Computed values

Within r2SCAN meta-GGA, Hf2Zr8MnBi5 (I422) is found to have a computed band gap of 0.00 eV.
trifluorobromomethane (P21/c) was studied in HSE06 hybrid DFT, where its computed band gap equals 6.47 eV.
Within a hybrid's calculation of manganese's light (HSE06 ΔSCF on r²SCAN+U's structure, scaled to measurement), Be2ZnS3 (Cc) is found to have an energy of Mn²⁺'s emission of 2.015 eV.
Within r2SCAN meta-GGA, a neutral vacancy on the Ni sublattice in NiCs2As2 (Cmcm) (Ni-rich) is found to have a formation energy of 0.84 eV.
ZrSnO4 (Cmmm) was studied in an optimally tuned hybrid with spin-orbit coupling, where its computed band gap equals 4.65 eV.
The (011) surface plane of calcium-ferrite-type CaGa2O4 (Pnma) was studied in r2SCAN meta-GGA, where its surface energy equals 1.50 J/m2.
MgCu2GeSe4 (I-4) was studied in HSE06 hybrid DFT, where its computed least direct gap equals 1.39 eV, its computed band gap with spin-orbit coupling equals 1.33 eV, its density equals 4.89 g/cm³ and its energy above competing phases equals 6 meV/atom.
Within HSE06 hybrid DFT, Ca2Si2As3P (C2) is found to have a net magnetic moment of 0.00 μB/atom.
Within DFT (PBEsol), GaCd7 (P-6m2) (face: (0 0 1)) is found to have a mean surface energy of the equilibrium shape of 0.47 J/m², a flatness of the equilibrium shape of 1.23, an elongation of the equilibrium shape of 1 and a formation energy of a 5 nm particle of 0.111 eV per atom.
The (100) surface of GeSi7 (P-43m) was studied in r²SCAN+rVV10, where its surface energy equals 1.70 J/m2.
Ir2La5O12 (C2/m) was studied in r2SCAN meta-GGA, where its shear modulus equals 54 GPa and its Young's modulus equals 145 GPa.
IrSr3O6 (P21/c) was studied in r2SCAN meta-GGA, where its elongation of the equilibrium shape equals 1.02, its share of the equilibrium shape on its main form of face equals 23 %, its mean surface energy of the equilibrium shape equals 1.119 J/m², its formation energy of a 5 nm particle equals -2.161 eV per atom and its sphericity of the equilibrium shape equals 0.94.
CoNi2B (Pnma) was studied in r2SCAN meta-GGA, where its bulk modulus equals 239 GPa.
Within r²SCAN+rVV10, Sn7MnHg8Ag16Se32 (Cm) is found to have a formation energy of -0.26 eV/atom.
Ca3Sn2O7 (Cmc21) was studied in r2SCAN meta-GGA, where its electronic permittivity by r2SCAN equals 3.73.
Within DD-RSH-CAM with spin-orbit coupling, sulvanite-type copper tantalum selenide (P-43m) is found to have a computed excess of the least direct gap over the band gap by DD-RSH-CAM of 0.62 eV.
Within r²SCAN+U, the (011) surface plane of pseudobrookite ferric titanate (on: cation) is found to have an adsorption energy of H2O on a metal or metalloid ion of -1.09 eV.
Within r2SCAN meta-GGA, Pd5La (P6/mmm) is found to have a bulk modulus of 140 GPa.
The (11-23) surface of CdGa4Bi4S (R3m) was studied in r2SCAN meta-GGA, where its surface energy equals 0.46 J/m2.
Within r2SCAN meta-GGA, Ca13Nb3Si8O36 (P1) is found to have a computed band gap of 0.87 eV.
CdNiLa (P-62m) was studied in r2SCAN meta-GGA, where its density equals 7.79 g/cm³, its energy above competing phases equals 35 meV/atom, its cohesive energy equals 3.54 eV/atom and its states at Fermi level equals 0.75 per eV per atom.
Ni2SrGe (P63/mmc) was studied in r²SCAN, from the Fermi surface, where its mean plasma frequency equals 5.23 eV.
CeAsS (Pnma) was studied in r²SCAN+rVV10, where its volume equals 22.6 Å³/atom.
Within r2SCAN meta-GGA, the (201) surface plane of SnNa3Sb3 (Cm) is found to have an adsorption energy of whole H2O in r2SCAN of -0.58 eV.